{"compound": "tetragonal Be2SiO4", "space_group": "I-42d, No. 122", "measured": "Be2SiO4 (R-3): band gap = 8.5 eV (single crystal, 300 K, estimate from VUV reflection and luminescence excitation spectra)", "method": "hybrid DFT (HSE06)", "calculated energy band gap [eV]": 8.09}
{"compound": "cubic strontium cobalt tantalum oxide (Sr2CoTaO6)", "space_group": "Fm-3m, No. 225", "method": "r2SCAN+U", "density [g/cc]": 7.23, "E_compound − E_competing phases [meV per atom]": -33}
{"compound": "rhombohedral palladium rhodium oxide (PdRhO2)", "space_group": "R-3m, No. 166", "method": "DFT (PBE)", "net magnetization [μB per atom]": 0.00}
{"compound": "monoclinic potassium nickel oxide (K5Ni2O6)", "space_group": "Cm, No. 8", "method": "DFT (r2SCAN)", "maximum atomic magnetic moment μ_max [μ_B]": 1.82, "spontaneous magnetization [T]": 0.04, "FM stabilisation energy against the most favourable competing order [meV per magnetic atom]": -8}
{"compound": "orthorhombic cerium palladium germanide (CePdGe2)", "space_group": "Cmcm, No. 63", "method": "DFT (r2SCAN)", "density [g/cc]": 7.86, "E_compound − E_competing phases [meV per atom]": -21, "cohesive energy of the solid [eV atom⁻¹]": 4.78, "DOS(EF) [per eV per atom]": 0.50}
{"compound": "CoFe2TiO6", "space_group": "R3", "method": "r2SCAN+U", "calculated smallest direct gap [eV]": 2.29}
{"compound": "tetragonal chromium uranium oxide (CrUO6)", "space_group": "P42/m, No. 84", "method": "r2SCAN+U", "calculated smallest direct gap [eV]": 2.19}
{"compound": "PrMn2Si2", "space_group": "I4/mmm", "measured": "volume = 17.04 Å³/atom (diffraction)", "method": "DFT (PBE)", "V/N [Å^3/atom]": 16.8}
{"compound": "monoclinic Ni3Os2Si2O12", "space_group": "C2/m, No. 12", "method": "DFT (PBE)", "net magnetization [μB per atom]": 0.21}
{"compound": "tetragonal lanthanum manganese silver germanide (LaMnAgGe2)", "space_group": "I-4m2, No. 119", "method": "DFT (r2SCAN)", "calculated energy band gap [eV]": 0.00}
{"compound": "CuCr2O7", "space_group": "P21", "method": "r2SCAN+U", "formation enthalpy [eV atom⁻¹]": -1.42}
{"compound": "MgMn3NCl5", "space_group": "P-1", "method": "r2SCAN+U+rVV10", "maximum atomic magnetic moment μ_max [μ_B]": 4.05, "spontaneous magnetization [T]": 0.00, "FM stabilisation energy against the most favourable competing order [meV per magnetic atom]": -169.5}
{"compound": "tetragonal RbMn2AsO", "space_group": "I4mm, No. 107", "method": "DFT (r2SCAN)", "maximum atomic magnetic moment μ_max [μ_B]": 3.68, "spontaneous magnetization [T]": 0.00, "FM stabilisation energy against the most favourable competing order [meV per magnetic atom]": -468.1}
{"compound": "orthorhombic tungsten molybdenum oxide (W2MoO9)", "space_group": "Cmm2, No. 35", "method": "DFT (r2SCAN)", "net magnetization [μB per atom]": 0.00}
{"compound": "orthorhombic CrSCl", "space_group": "Pmmn, No. 59", "method": "r2SCAN+rVV10", "remark": "the magnetic order is undecided", "maximum atomic magnetic moment μ_max [μ_B]": 2.76, "spontaneous magnetization [T]": 0.58, "FM stabilisation energy against the most favourable competing order [meV per magnetic atom]": 0.0}
{"compound": "orthorhombic CrO(OH)", "space_group": "Cmc21, No. 36", "method": "r2SCAN+rVV10", "maximum atomic magnetic moment μ_max [μ_B]": 2.41, "spontaneous magnetization [T]": 0.00}